First-principles data

ordered Ta0.5Nb0.5CuSi2 [#99] was studied in r2SCAN, where its phonon contribution to the basal-plane electrical resistivity at 300 K equals 30.59 μΩ-cm, its c-axis electron-phonon resistivity at 300 K equals 29.10 μΩ-cm, its EPC constant λ equals 0.148 and its electron MFP at 300 K equals 16.48 nm.
PtPd [#187] was studied in PBEsol, where its phonon contribution to the basal-plane electrical resistivity at 300 K equals 14.40 μΩ-cm, its c-axis electron-phonon resistivity at 300 K equals 29.76 μΩ-cm, its EPC constant λ equals 0.633 and its electron MFP at 300 K equals 3.635 nm.
Rh2ZnB2 [#139] was studied in r2SCAN, where its phonon contribution to the basal-plane electrical resistivity at 300 K equals 8.519 μΩ-cm, its c-axis electron-phonon resistivity at 300 K equals 43.79 μΩ-cm, its EPC constant λ equals 0.172 and its electron MFP at 300 K equals 20.15 nm.
Within r2SCAN, YScCTe [#186] (using the YScCSe cell parameters) is found to have a phonon contribution to the basal-plane electrical resistivity at 300 K of 31.65 μΩ-cm, a c-axis electron-phonon resistivity at 300 K of 73.23 μΩ-cm, an EPC constant λ of 0.182 and an electron MFP at 300 K of 13.23 nm.
Mo2BSn [P63/mmc] was studied in r2SCAN, where its phonon contribution to the basal-plane electrical resistivity at 300 K equals 31.94 μΩ-cm, its c-axis electron-phonon resistivity at 300 K equals 45.98 μΩ-cm, its EPC constant λ equals 0.686 and its electron MFP at 300 K equals 3.558 nm.
La2Zr3Zn2 [#160] was studied in PBEsol (remark: doubtful), where its phonon contribution to the basal-plane electrical resistivity at 300 K equals 133.8 μΩ-cm, its c-axis electron-phonon resistivity at 300 K equals 339.9 μΩ-cm, its EPC constant λ equals 0.579 and its electron MFP at 300 K equals 2.674 nm.
Ba2Ag2SnAs [#187] was studied in r2SCAN, where its phonon contribution to the basal-plane electrical resistivity at 300 K equals 34.75 μΩ-cm, its c-axis electron-phonon resistivity at 300 K equals 4603 μΩ-cm, its EPC constant λ equals 0.430 and its electron MFP at 300 K equals 10.27 nm.
La2AgCuSi2 [P-6m2] was studied in r2SCAN (remark: doubtful), where its phonon contribution to the basal-plane electrical resistivity at 300 K equals 45.07 μΩ-cm, its c-axis electron-phonon resistivity at 300 K equals 429.8 μΩ-cm, its EPC constant λ equals 0.260 and its electron MFP at 300 K equals 8.974 nm.
Within r2SCAN, NbTiZnIn [#99] is found to have a phonon contribution to the basal-plane electrical resistivity at 300 K of 13.19 μΩ-cm, a c-axis electron-phonon resistivity at 300 K of 67.38 μΩ-cm, an EPC constant λ of 0.232 and an electron MFP at 300 K of 9.498 nm.
RhAuSn2 [#164] (using the NiAuSn2 cell parameters) was studied in r2SCAN, where its phonon contribution to the basal-plane electrical resistivity at 300 K equals 8.094 μΩ-cm, its c-axis electron-phonon resistivity at 300 K equals 20.12 μΩ-cm, its EPC constant λ equals 0.435 and its electron MFP at 300 K equals 10.37 nm.
Ti6Al2P [P-62m] was studied in r2SCAN, where its phonon contribution to the basal-plane electrical resistivity at 300 K equals 117.2 μΩ-cm, its c-axis electron-phonon resistivity at 300 K equals 15.26 μΩ-cm, its EPC constant λ equals 0.253 and its electron MFP at 300 K equals 5.129 nm.
Within PBEsol, HfTaTi2N4 [#139] (using the HfZrTi2N4 cell parameters) is found to have a phonon contribution to the basal-plane electrical resistivity at 300 K of 33.82 μΩ-cm, a c-axis electron-phonon resistivity at 300 K of 31.63 μΩ-cm, an EPC constant λ of 1.472 and an electron MFP at 300 K of 1.844 nm.
B11 TiAg [#129] was studied in PBEsol, where its phonon contribution to the basal-plane electrical resistivity at 300 K equals 9.282 μΩ-cm, its c-axis electron-phonon resistivity at 300 K equals 15.95 μΩ-cm, its EPC constant λ equals 0.174 and its electron MFP at 300 K equals 18.39 nm.
TaHfMoRh [#99] (using the TaNbMoRh cell parameters) was studied in r2SCAN, where its phonon contribution to the basal-plane electrical resistivity at 300 K equals 13.50 μΩ-cm, its c-axis electron-phonon resistivity at 300 K equals 25.53 μΩ-cm, its EPC constant λ equals 0.210 and its electron MFP at 300 K equals 15.81 nm.
Within PBEsol, Ti4CN [#119] is found to have a phonon contribution to the basal-plane electrical resistivity at 300 K of 25.92 μΩ-cm, a c-axis electron-phonon resistivity at 300 K of 27.12 μΩ-cm, an EPC constant λ of 0.301 and an electron MFP at 300 K of 5.559 nm.
Within r2SCAN, LaAuAlSi2 [#107] is found to have a phonon contribution to the basal-plane electrical resistivity at 300 K of 21.12 μΩ-cm, a c-axis electron-phonon resistivity at 300 K of 59.80 μΩ-cm, an EPC constant λ of 0.597 and an electron MFP at 300 K of 7.007 nm.
Within PBEsol, Hf4AsGaN2 [P-6m2] (on the lattice of Hf4AuGaN2) is found to have a phonon contribution to the basal-plane electrical resistivity at 300 K of 34.37 μΩ-cm, a c-axis electron-phonon resistivity at 300 K of 66.12 μΩ-cm, an EPC constant λ of 0.457 and an electron MFP at 300 K of 5.072 nm.
Nb2MoAlC2 [P63mc] was studied in r2SCAN, where its phonon contribution to the basal-plane electrical resistivity at 300 K equals 53.05 μΩ-cm, its c-axis electron-phonon resistivity at 300 K equals 127.2 μΩ-cm, its EPC constant λ equals 0.585 and its electron MFP at 300 K equals 3.037 nm.
InRh2Si [P4/mmm] (on the lattice of MgRh2Si) was studied in r2SCAN, where its phonon contribution to the basal-plane electrical resistivity at 300 K equals 16.18 μΩ-cm, its c-axis electron-phonon resistivity at 300 K equals 16.44 μΩ-cm, its EPC constant λ equals 0.420 and its electron MFP at 300 K equals 10.02 nm.
Within r2SCAN, VNb2 [#164] is found to have a phonon contribution to the basal-plane electrical resistivity at 300 K of 40.35 μΩ-cm, a c-axis electron-phonon resistivity at 300 K of 35.82 μΩ-cm, an EPC constant λ of 1.523 and an electron MFP at 300 K of 1.572 nm.
LaScIn4 [P6/mmm] was studied in r2SCAN, where its phonon contribution to the basal-plane electrical resistivity at 300 K equals 55.78 μΩ-cm, its c-axis electron-phonon resistivity at 300 K equals 84.46 μΩ-cm, its EPC constant λ equals 0.544 and its electron MFP at 300 K equals 4.866 nm.
Within PBEsol, Zr2CO [R-3m] (+1% uniaxial strain along [0001], other dimensions held) is found to have a phonon contribution to the basal-plane electrical resistivity at 300 K of 12.06 μΩ-cm, a c-axis electron-phonon resistivity at 300 K of 34.06 μΩ-cm, an EPC constant λ of 0.452 and an electron MFP at 300 K of 7.896 nm.
Within r2SCAN, ZrVB4 [#191] (m/n superlattice, m = 2, n = 2) is found to have a phonon contribution to the basal-plane electrical resistivity at 300 K of 10.74 μΩ-cm, a c-axis electron-phonon resistivity at 300 K of 22.77 μΩ-cm, an EPC constant λ of 0.286 and an electron MFP at 300 K of 12.36 nm.
Within r2SCAN, Ta3Mo5 [#115] is found to have a phonon contribution to the basal-plane electrical resistivity at 300 K of 5.917 μΩ-cm, a c-axis electron-phonon resistivity at 300 K of 5.768 μΩ-cm, an EPC constant λ of 0.290 and an electron MFP at 300 K of 15.33 nm.
Within r2SCAN, Pd2Si [#129] is found to have a phonon contribution to the basal-plane electrical resistivity at 300 K of 19.00 μΩ-cm, a c-axis electron-phonon resistivity at 300 K of 21.93 μΩ-cm, an EPC constant λ of 0.225 and an electron MFP at 300 K of 16.03 nm. When Pd2Si (Fe2P type, P-62m) is measured, the resistivity is 13.7 μΩ cm (single crystal, along c, 298 K). When Pd2Si (P-62m) is measured, the resistivity is 18.91 μΩ cm (single crystal, in the basal plane, 293 K).
Within r2SCAN, ZrPdGe2 [#129] (using the ZrAuGe2 cell parameters) is found to have a phonon contribution to the basal-plane electrical resistivity at 300 K of 49.15 μΩ-cm, a c-axis electron-phonon resistivity at 300 K of 79.40 μΩ-cm, an EPC constant λ of 0.533 and an electron MFP at 300 K of 3.819 nm.
Within PBEsol, LaCaSi4 [I-4m2] is found to have a phonon contribution to the basal-plane electrical resistivity at 300 K of 24.35 μΩ-cm, a c-axis electron-phonon resistivity at 300 K of 69.08 μΩ-cm, an EPC constant λ of 0.485 and an electron MFP at 300 K of 6.475 nm.
Within r2SCAN, Nb3In [#123] is found to have a phonon contribution to the basal-plane electrical resistivity at 300 K of 24.90 μΩ-cm, a c-axis electron-phonon resistivity at 300 K of 45.88 μΩ-cm, an EPC constant λ of 0.375 and an electron MFP at 300 K of 5.785 nm.
hexagonal MgB2 was studied in PBEsol (remark: doubtful), where its phonon contribution to the basal-plane electrical resistivity at 300 K equals 5.908 μΩ-cm, its c-axis electron-phonon resistivity at 300 K equals 5.595 μΩ-cm and its EPC constant λ equals 0.593. When it is measured, the resistivity is 9.6 μΩ cm (polycrystal, 300 K), the resistivity is 10 μΩ cm (AlB2 type, 300 K, clean sample) and the electron–phonon coupling constant is 0.89 (polycrystal, 87.7% dense, by McMillan's formula, McMillan formula with Tc = 39 K).
Hf2Zr3Ga [P4/mmm] was studied in r2SCAN, where its phonon contribution to the basal-plane electrical resistivity at 300 K equals 58.52 μΩ-cm, its c-axis electron-phonon resistivity at 300 K equals 101.9 μΩ-cm, its EPC constant λ equals 1.070 and its electron MFP at 300 K equals 1.830 nm.
Within PBEsol, Ta2NbMo3 [R-3m] (on the lattice of Hf2NbMo3) is found to have a phonon contribution to the basal-plane electrical resistivity at 300 K of 34.54 μΩ-cm, a c-axis electron-phonon resistivity at 300 K of 41.65 μΩ-cm, an EPC constant λ of 0.541 and an electron MFP at 300 K of 3.878 nm.
Within r2SCAN, YGa2Si2 [#164] is found to have a phonon contribution to the basal-plane electrical resistivity at 300 K of 14.35 μΩ-cm, a c-axis electron-phonon resistivity at 300 K of 33.23 μΩ-cm, an EPC constant λ of 0.327 and an electron MFP at 300 K of 11.73 nm.